Calculated properties

## LaCuSe$_3$ [R$\bar{3}$c, No. 167]
DFT-HSE06 results
N(E) within ~0.4 eV of E$_F$: 0.292 states/eV per atom

## Sc$_2$Ti$_2$Ir$_3$ [R$\bar{3}$m, No. 166]
SG4 results
N(E) within ~0.2 eV of E$_F$: 0.458 states/eV per atom

## Hf$_3$TeS$_5$ [P31m, No. 157]
PET-OMAD-S+D3(BJ) (machine-learned potential) results
Voigt–Reuss–Hill shear modulus: 31.75 GPa
polycrystalline Young's modulus (Hill): 76.45 GPa
stiffness matrix element C11: 125.9 GPa
stiffness matrix element C12: 21.88 GPa
stiffness matrix element C13: 14.50 GPa
stiffness matrix element C33: 59.64 GPa

## ScFeCo [Imma, No. 74]
mBEEF results
remark: doubtful: it includes the strain energy of another functional's geometry
formation energy per atom: -0.33 eV/atom

## L12 PdCu3 [Pm-3m], +0.75% uniaxial strain along [110]
EAM (force field) results
cell volume per atom: 12.7 Å^3/atom
lab value: unstrained PdCu3 (Pm-3m): volume 12.56 Å³/atom (diffraction)

## CuNi$_3$Sn$_3$ [Cm, No. 8], on the lattice of AuNi3Sn3
DFT-HSE06 results
calculated band-gap energy: 0.00 eV

## C$_{10}$H$_{12}$N$_2$ [Cc, No. 9], at 1 GPa
HSE06+D3(BJ) results
calculated band-gap energy: 3.78 eV

## Ni3N2 [R-3c]
DFT-r2SCAN results
N(E) within ~0.2 eV of E$_F$: 1.052 states/eV per atom

## Ti2Cu3 [P4/nmm], +3.38% shear strain between [100] and [001]
DFT-HSE06 results
N(E) within ~0.2 eV of E$_F$: 0.287 states/eV per atom
degree of spin polarisation around E$_F$: -0.93 %
maximum spin magnetic moment on a single atom: 0.475 Bohr magnetons
strain energy E$_s$: 4.151 meV/atom
shear stress τ: 2.813 GPa

## CdSr$_2$RhO$_5$ [Immm, No. 71], -2.25% biaxial strain in the (001) plane
DFT-PBEsol results
calculated band-gap energy: 0.00 eV

## Zr$_6$RuRh [I4/mmm, No. 139], -1.2% biaxial strain in the (001) plane
PET-MAD-S 1.6 (machine-learned potential) results
cell volume per atom: 20.2 Å^3/atom

## LiNbFeSn [F$\bar{4}$3m, No. 216], +1% biaxial strain in the (001) plane, other dimensions held
r²SCANh results
calculated lowest direct bandgap: 1.883 eV

## Rb$_2$LiAgBr$_2$Cl$_2$ [Pmm2, No. 25]
PET-OMat-S (machine-learned potential) results
bulk modulus B$_0$: 17 GPa

## IrAgPtNiAl$_4$ [Pmmm, No. 47]
DFT-PBEsol results
N(E) within ~0.2 eV of E$_F$: 0.323 states/eV per atom
Voigt–Reuss–Hill shear modulus: 62.96 GPa
polycrystalline Young's modulus (Hill): 168.5 GPa
Poisson's ratio (Hill): 0.338
speed of sound (longitudinal, polycrystalline): 5.099 km/s
polycrystalline transverse sound velocity: 2.520 km/s

## USn [Pm$\bar{3}$m, No. 221]
DFT-PBEsol results
formation energy per atom: 0.27 eV/atom

## C$_6$H$_3$Cl$_3$ [C2/c, No. 15]
r²SCAN+D3(BJ) results
hole effective mass m$_h$* harmonically averaged over directions: 1.973 m0